Calculated properties

Within GGA-PBE, HfTiN2 (P4/mmm) (+1.5% biaxial strain in the (001) plane) is found to have a DOS within ~0.2 eV of E_F of 0.413 states/eV per atom and a mean Fermi speed of 7.314 10⁵ m/s. Within GW (G₀W₀@PBE), LiBiBr4 (#12) is found to have a theoretical VBM–CBM gap of 3.65 eV. Within GGA-PBE, TiO2 (#152) (+0.5% axial strain in the [11-20] direction) is found to have an energy difference ΔE with respect to the unstrained lattice of 0.083 meV/atom and an axial stress under uniaxial loading (tensile positive) of 0.251 GPa. Within GFN1-xTB (tight binding), HfSi5C6 (#6) is found to have a bulk modulus B_0 of 181 GPa. Within GGA-PBE, 4H-SiC (biaxially strained by +2% in the (11-20) plane) is found to have an electron band mass of 0.36 m_0. As measured, unstrained SiC (4H, P63mc) has an electron mass of 0.4 m_e (per valley with 3 valleys, used for Richardson constant on (0001)). ordered Hf0.25Zr0.75N (#65) (biaxially strained by -1.6% in the (010) plane) was studied in GGA-PBEsol, where its volume equals 11.4 Å³/atom. Within HSE06@PBE, MgCd2S3 (#186) (under 6 GPa) is found to have a theoretical smallest valence-to-conduction band gap at the same k-point of 2.804 eV. Within GGA-PBE, HfZr2O6 (C2) (-3% uniaxial strain along [001], other dimensions held) is found to have a theoretical smallest valence-to-conduction band gap at the same k-point of 4.715 eV. Within SevenNet-0 (machine-learned potential), IrCo3Si8 (#65) is found to have a bulk modulus B_0 of 162 GPa. Within GGA-PBE, HgZnSSe (#160) is found to have an elastic stiffness constant C44 of 17.93 GPa, a ν_H of 0.332, a v_L (polycrystal) of 3.603 km s⁻¹, a S-wave velocity of the polycrystalline material of 1.806 km s⁻¹ and a Debye temperature from elastic constants of 205.2 K. Within PET-OMat-S (machine-learned potential), NiFe (#221) (under 7.5 GPa) (remark: without LO-TO splitting) is found to have a top zone-centre optical mode of 273 cm⁻¹. Within r2SCAN+D3(BJ)-ATM+SOC, Bi2Te3 (#166) (biaxially strained by +1.6% in the (0001) plane) is found to have an energy difference ΔE with respect to the unstrained lattice of 3.289 meV/atom and an avg. in-plane stress (+ = tension) of 0.927 GPa. Within r2SCAN+rVV10, AgNiAl2 (#25) (under 16 GPa) is found to have a theoretical VBM–CBM gap of 0.00 eV. Ge2SiN4 (#122) (biaxially strained by -2.25% in the (100) plane) was studied in PET-OMAD-S (machine-learned potential), where its volume equals 10.5 Å³/atom. Within GGA-PBE, Mo3RuPt2Si3 (P3m1) is found to have a volume of 16.9 Å³/atom. BaPbZr2O6 (#38) was studied in LDA, where its electron band mass equals 0.63 m_0. Within PET-OMat-S (machine-learned potential), CrMn3Ge4 (R3) is found to have a frequency of the lowest Γ-point optical mode (negative values denote imaginary frequencies) of 127.9 cm⁻¹. Within r²SCAN, ScCuCr2S4 (#123) (under 5 GPa) is found to have a magnetization M of 0.00 μB/atom. Within TPSS, HgSO4 (#31) is found to have a theoretical smallest valence-to-conduction band gap at the same k-point of 2.075 eV. Within GGA-PBEsol, CuPt-ordered InP0.5As0.5 (#160) (+1% axial strain in the [0001] direction) is found to have an average lateral strain of -0.225 %. Within vdW-DF-cx, Cu2Si (P63/mmc) (at 6 GPa) is found to have a DOS within ~0.2 eV of E_F of 0.271 states/eV per atom. VNiCu (#44) (+3% axial strain in the [001] direction) was studied in WC, where its DOS(E_F) equals 0.693 states/eV per atom and its mean Fermi speed equals 3.350 10⁵ m/s. Li2HgGeO4 (#20) (-1.5% axial strain in the [010] direction) was studied in HSE06@PBE, where its theoretical smallest valence-to-conduction band gap at the same k-point equals 3.061 eV. Within PBE+U, Sr3Re2FeO9 (#186) is found to have a magnetization M of 0.28 μB/atom. Within r²SCAN, ZnO (F-43m) (-1.5% biaxial strain in the (111) plane) is found to have a volume of 11.6 Å³/atom. Experiment gives unstrained ZnO (P63mc) a volume of 11.90 Å³/atom (298 K, diffraction). Within PBE0@PBE, YAlO3 (#140) is found to have a theoretical smallest valence-to-conduction band gap at the same k-point of 6.293 eV. ordered Si0.5Ge0.125Sn0.375 (#8) (biaxially strained by +2.4% in the (001) plane) was studied in GGA-PBE, where its DOS within ~0.2 eV of E_F equals 0.041 states/eV per atom, its energy difference ΔE with respect to the unstrained lattice equals 9.103 meV/atom and its avg. in-plane stress (+ = tension) equals 2.261 GPa. Within GGA-PBEsol, Hg2AsCl (#156) is found to have a formation enthalpy of -0.13 eV atom⁻¹. Mo3WS5Se3 (#156) was studied in GGA-PBEsol, where its theoretical smallest valence-to-conduction band gap at the same k-point equals 1.399 eV. ordered In0.5Al0.5N (#156) was studied in GGA-PBE, where its volume equals 13.4 Å³/atom. Within SevenNet-l3i5 (machine-learned potential), Si3C5 (#215) (biaxially strained by -2.25% in the (001) plane) is found to have a volume of 9.2 Å³/atom. Ba2Cu2PSb (#187) (+3% (0001) biaxial strain, out-of-plane dimension fixed) was studied in GGA-PBEsol (remark: doubtful), where its DOS within ~0.2 eV of E_F equals 0.180 states/eV per atom.